First-principles data

With HSEsol, we obtain for Li₉NS₃ (Pm-3m) a calculated smallest direct gap of 3.409 eV and a median energy of the optical transitions of 7.922 eV.

With r²SCAN0, we obtain for SnGe₃Se₃Te (Amm2) (+2% (100) biaxial strain, out-of-plane dimension fixed) a calculated smallest direct gap of 1.386 eV and a median energy of the optical transitions of 2.692 eV.

With LDA, we obtain for PtN₂O₂ (R-3m) ([1-100] axis strained uniaxially by +2.4%) a calculated smallest direct gap of 1.960 eV.

Calculations on C₂H₆Cl₂SO (P2₁) (external pressure of 2 GPa) with DD-r²SCANH yield a calculated smallest direct gap of 4.897 eV.

With GW (G0W0 from r²SCAN), we obtain for the bismuth niobium oxide Bi₃NbO₇ (C222₁) ((010) biaxial strain, ε = +2.4%) a calculated smallest direct gap of 3.046 eV.

Calculations on HgZn₄S₃Se₂ (Imm2) with HSE06 yield a calculated smallest direct gap of 2.034 eV.

Experimentally, unstrained CuAlS2 (chalcopyrite, I-42d) has a band gap of 3.5 eV (298 K). With r2SCAN, we obtain for chalcopyrite CuAlS₂ ((001) biaxial strain, ε = +0.5%) a calculated smallest direct gap of 2.255 eV.

Calculations on Ag₅Se₂Cl (C2/m) ((001) biaxial strain, ε = +1.6%) with r²SCAN0 yield a calculated smallest direct gap of 3.163 eV.

Calculations on Rb3KZn2Pb2 (Pm) with HSE06 yield a calculated smallest direct gap of 0.820 eV.

With HSE06, we obtain for the lead cadmium telluride Pb₄CdTe₅ (I4/mmm) a calculated smallest direct gap of 1.315 eV.

Calculations on CSe₂ (P4₂/mnm) with TASK yield a calculated smallest direct gap of 3.272 eV.

Calculations on Sr₁₂Si₃GeO₄ (Pm) ([001] axis strained uniaxially by +1.5%) with CAM-B3LYP yield a calculated smallest direct gap of 3.220 eV.

In experiments on unstrained HfO2 (phase not stated), the smallest direct gap is 5.9 eV. Calculations on HfO2 (Pmn21) (+1.12% shear strain between [100] and [010]) with HSE06 yield a calculated smallest direct gap of 5.824 eV, an energy relative to the unstrained cell of 0.402 meV/atom and a shear stress of 1.031 GPa.

Calculations on the magnesium mercury zinc telluride Mg₃Hg₂ZnTe₆ (Cm) with HSE06 yield a calculated smallest direct gap of 1.646 eV.

With r2SCAN, we obtain for Rb₂CaCl₂I₂ (I4/mmm) a calculated smallest direct gap of 4.815 eV.

With AM05+SOC, we obtain for the lanthanum nickel tantalum oxide LaNi₂TaO₆ (R3) a calculated smallest direct gap of 0.867 eV.

In the lab, CdS (P63mc) shows a band gap of 2.42 eV. With r2SCAN, we obtain for wurtzite CdS (P63mc) (started as wurtzite) a calculated smallest direct gap of 1.524 eV.

With HSE06+D3(BJ), we obtain for Ti₃PtS₆Se₂ (P3m1) (remark: doubtful) a calculated smallest direct gap of 0.712 eV.

With SCAN, we obtain for the barium tin titanium oxide Ba₂SnTiO₆ (Fm-3m) a calculated smallest direct gap of 3.446 eV.

Calculations on Ag4CuCl5 (R3m) with TM yield a calculated smallest direct gap of 0.255 eV.

With DD-r²SCANH, we obtain for AgAlIBr₃ (P1) a calculated smallest direct gap of 5.695 eV.

With v2-sregTM, we obtain for TlMgSbBr₆ (P312) (external pressure of 0.5 GPa) a calculated smallest direct gap of 2.914 eV.

Calculations on LaAlHfO5 (C2/c) with TASK yield a calculated smallest direct gap of 5.436 eV.

Experiment gives unstrained Cu2ZnSiTe4 (stannite, I-42m) a band gap of 1.47 eV (300 K, direct). With TASK, we obtain for stannite Cu₂ZnSiTe₄ ([110] axis strained uniaxially by -1.5%) a calculated smallest direct gap of 1.069 eV.